First-principles data

Q: What does DFT (PBEsol) give for Fe1 Mg1 O4 Pb2 (#47)?
A: The D_calc is 8.259 g/cm^3, the avg. NN distance rNN is 2.086 Å, the cell length a is 3.648 Å, the lattice parameter b is 3.942 Å, the lattice constant c is 7.809 Å and the Mg-site bond length averaged over the 4 nearest neighbours is 2.012 Å.

Task: estimate the PBE+D3(BJ) result for S2 Se2 Ta1 W1 (#187).
Answer: D_calc 8.408 g/cm^3, avg. NN distance rNN 2.502 Å, cell length a 3.283 Å, lattice constant c 12.41 Å and Ta-site bond length averaged over the 6 nearest neighbours 2.568 Å

Q: What does DFT (PBEsol) give for AuBe5-type ZrNi5 (#216)?
A: The D_calc is 8.856 g/cm^3, the avg. NN distance rNN is 2.458 Å, the cell length a is 6.608 Å and the average distance from the Ni site to its first coordination shell is 2.509 Å.
Experimentally, it has a = 6.71 Å (powder X-ray diffraction).

Task: estimate the DFT (PBEsol) result for As3 B1 Ga1 In1 (#156).
Answer: D_calc 5.450 g/cm^3, avg. NN distance rNN 2.299 Å, cell length a 3.892 Å, lattice constant c 9.758 Å and average distance from the As site to its first coordination shell 2.370 Å

Q: What does DFT (PBE) give for ordered Hf0.5Ti0.5N (#156)?
A: The D_calc is 9.856 g/cm^3, the avg. NN distance rNN is 2.191 Å, the cell length a is 3.127 Å, the lattice constant c is 15.18 Å and the Ti-site bond length averaged over the 6 nearest neighbours is 2.175 Å.

Q: What does DFT (PBEsol) give for ordered Ge0.5Si0.5O2 (#119)?
A: The D_calc is 4.710 g/cm^3, the avg. NN distance rNN is 1.802 Å, the cell length a is 3.621 Å, the lattice constant c is 8.857 Å and the Ge-site bond length averaged over the 6 nearest neighbours is 1.878 Å.

Q: What does DFT (PBEsol) give for YPb3 (Pm-3m)?
A: The D_calc is 10.62 g/cm^3, the avg. NN distance rNN is 3.399 Å, the cell length a is 4.807 Å and the Y-site bond length averaged over the 12 nearest neighbours is 3.399 Å.
When it is measured, a = 4.823 Å (diffraction).

Task: estimate the DFT (PBEsol) result for Rb2NiF6 (Fm-3m).
Answer: D_calc 3.854 g/cm^3, avg. NN distance rNN 2.056 Å, cell length a 8.397 Å and Rb-site bond length averaged over the 12 nearest neighbours 2.985 Å
Measurements on it find a = 8.462 Å (diffraction).

Task: estimate the DFT (PBEsol) result for Cd1 Se1 Te5 Zn5 (#156).
Answer: D_calc 5.725 g/cm^3, avg. NN distance rNN 2.600 Å, cell length a 4.274 Å, lattice constant c 21.20 Å and Se-site bond length averaged over the 4 nearest neighbours 2.531 Å

Q: What does DFT (PBE) give for RuFeSi4 (P4/mmm)?
A: The D_calc is 5.342 g/cm^3, the avg. NN distance rNN is 2.338 Å, the cell length a is 3.698 Å, the lattice constant c is 6.119 Å and the Fe-site bond length averaged over the 8 nearest neighbours is 2.306 Å.

Task: estimate the DFT (PBEsol) result for BaSn (Cmcm).
Answer: D_calc 5.537 g/cm^3, avg. NN distance rNN 3.277 Å, cell length a 5.267 Å, lattice parameter b 12.56 Å, lattice constant c 4.642 Å and Sn-site bond length averaged over the 2 nearest neighbours 2.953 Å
In experiments on it, a = 5.31, b = 12.485, c = 4.65 Å (on the paper's own axes).

Task: estimate the DFT (PBE) result for Li2 O6 P1 Ta1 (#146).
Answer: D_calc 5.875 g/cm^3, avg. NN distance rNN 1.805 Å, cell length a 4.954 Å, lattice constant c 12.84 Å and P-site bond length averaged over the 6 nearest neighbours 1.725 Å

Task: estimate the DFT (PBE) result for C3 Ta1 Ti1 W1 (#44).
Answer: D_calc 11.71 g/cm^3, avg. NN distance rNN 2.182 Å, cell length a 3.108 Å, lattice parameter b 4.387 Å, lattice constant c 9.330 Å and Ti-site bond length averaged over the 6 nearest neighbours 2.185 Å

Q: What does DFT (PBE) give for Cu4 In7 Sb1 (#160)?
A: The D_calc is 7.373 g/cm^3, the avg. NN distance rNN is 2.762 Å, the cell length a is 4.535 Å, the lattice constant c is 44.74 Å and the Cu-site bond length averaged over the 8 nearest neighbours is 2.784 Å.

Q: What does DFT (PBE) give for F6 Hf1 Li2 (#162)?
A: The D_calc is 4.974 g/cm^3, the avg. NN distance rNN is 2.025 Å, the cell length a is 5.030 Å, the lattice constant c is 4.668 Å and the Hf-site bond length averaged over the 6 nearest neighbours is 2.018 Å.
As measured, it has a = 4.975, c = 4.645 Å (diffraction structure determination).

Q: What does rev-vdW-DF2 give for 3R-MoSe2 (R3m)?
A: The D_calc is 6.865 g/cm^3, the avg. NN distance rNN is 2.540 Å, the cell length a is 3.307 Å, the lattice constant c is 19.46 Å and the Se-site bond length averaged over the 3 nearest neighbours is 2.540 Å.
As measured, it has a = 3.296 Å (3R). As measured, MoSe2 (P63/mmc) has a density of 6.9 g/cm³.